First-principles data

[HSE06] KCaCrO4 (P21/m): calculated band gap = 2.24 eV
[HSE06] NaLi3NiTeO6 (C2): calculated band gap = 4.33 eV
[HSE06] Rb2K2HgAs2 (R-3m): calculated band gap = 1.29 eV
[HSE06] Ni3(PO4)2 (Cmce): calculated band gap = 4.92 eV [experiment: Ni3(PO4)2 (P21/c): band gap 4.74 eV (powder, diffuse reflectance)]
[HSE06] Y6Bi2TeSe3 (C2/m): calculated band gap = 0.00 eV
[r²SCAN+U] NaMg2TiF8 (Cmmm): calculated band gap = 2.05 eV
[HSE06] Ca3MnO4 (C2/m): calculated band gap = 4.43 eV
[GW (G0W0 from r²SCAN)] TaMo2O8 (Cm): calculated band gap = 1.89 eV
[r²SCAN] CaC2-type LuC2: calculated band gap = 0.00 eV [experiment: band gap 0 eV (a metal, no gap)]
[r²SCAN+rVV10] C20H16N4O4 (P-1): calculated band gap = 1.90 eV
[r²SCAN] Hf2PdH2 (I4/mmm): calculated band gap = 0.00 eV
[HSE06] PaNp4S10 (I4/m): calculated band gap = 0.28 eV
[r²SCAN+U] LiMn2O2(PO4)2 (P1): calculated band gap = 0.99 eV
[HSE06] Rb2CuAgH4 (Fddd): calculated band gap = 2.55 eV
[HSE06] MgH4C4O6 (I222): calculated band gap = 6.22 eV
[r²SCAN] CrPd3Au4 (Immm): calculated band gap = 0.00 eV
[HSE06] InAlF4 (P4/mmm): calculated band gap = 3.92 eV
[HSE06] YRhBi2 (P4/nmm): calculated band gap = 0.00 eV
[HSE06] SmHoY2N4 (P2/m) (remark: 4f levels left out): calculated band gap = 0.91 eV
[GW (G0W0 from r²SCAN)] LaMnSbO (P4/nmm): calculated band gap = 1.21 eV
[r²SCAN+rVV10] Ba3Si (Pnma): calculated band gap = 0.00 eV
[HSE06] Pa3UO8 (R-3m): calculated band gap = 0.00 eV
[HSE06] K3AgZr2Se6 (C2/m): calculated band gap = 1.97 eV
[HSE06] NiRuRh4 (Pmmm): calculated band gap = 0.00 eV